According to DFT (r2SCAN), Ni2Si (I4/mmm) has an E_f of -0.38 eV per atom. When Ni2Si (orthorhombic, Pnma) is measured, the formation enthalpy is -34.1 kcal/mol (298 K).
At the hybrid DFT (HSE06) level, Rb3LaCl6 (R-3c) shows an E_f of -2.32 eV per atom.
According to DFT (r2SCAN), VLuO3 (R-3) has an E_f of -3.16 eV per atom.
According to r2SCAN+U, VRuO4 (I41md) has an E_f of -1.86 eV per atom.
At the DFT (r2SCAN) level, VNi3S4 (C2/m) shows an E_f of -0.67 eV per atom.
According to DFT (r2SCAN), Al4Fe5 (I4/mmm) has an E_f of -0.18 eV per atom.
According to r2SCAN+rVV10, ordered Sr0.5Ca0.5O (Fd-3m) has an E_f of -3.13 eV per atom.
According to r2SCAN+rVV10, SnHgLi2Se4 (I-42m) has an E_f of -0.79 eV per atom.
At the DFT (r2SCAN) level, NaCa2CmTe4 (I4/mmm) shows an E_f of -1.70 eV per atom.
According to r2SCAN+U, NiAlF6 (R-3) has an E_f of -2.83 eV per atom.
According to HSEsol, CuLi5Te3 (P3m1) has an E_f of -0.99 eV per atom.
At the DFT (r2SCAN) level, Sc2MgCl6 (Fdd2) shows an E_f of -2.13 eV per atom.
According to DFT (r2SCAN), TaHfP (Pnma) has an E_f of -1.06 eV per atom.
At the DFT (PBE) level, BaCaC2O6 (P21/m) shows an E_f of -2.27 eV per atom.
According to DFT (PBE), KFeO2 (Pna21) has an E_f of -1.53 eV per atom. Measurements on KFeO2 (Pbca) find a formation enthalpy of -691 kJ/mol (298 K, thermochemical tables).
At the r2SCAN+rVV10 level, LaK3Te6 (R-3c) shows an E_f of -1.00 eV per atom.
According to DFT (r2SCAN), Ta2Os3Ir3 (P63/mmc) has an E_f of -0.44 eV per atom.
At the DFT (PBE) level, chalcopyrite MnSiP2 shows an E_f of -0.19 eV per atom.
According to DFT (PBE), K2MnCrO4 (I-4) has an E_f of -1.71 eV per atom.
At the r2SCAN+rVV10 level, ReBaO4Cl (Pmn21) shows an E_f of -2.42 eV per atom.
At the DFT (r2SCAN) level, BiTlSe2 (R-3m) shows an E_f of -0.51 eV per atom.
According to DFT (r2SCAN), Be2Pd2Rh (I4/mmm) has an E_f of -0.54 eV per atom.
According to HSEsol, tetragonal GeS2 (I-42d) has an E_f of -0.38 eV per atom. Measurements on GeS2 (P21/c) find a formation enthalpy of -125 kJ/mol (at 298 K, by fluorine bomb calorimetry).
According to DFT (PBE), SnNbMg (P4/nmm) has an E_f of -0.16 eV per atom.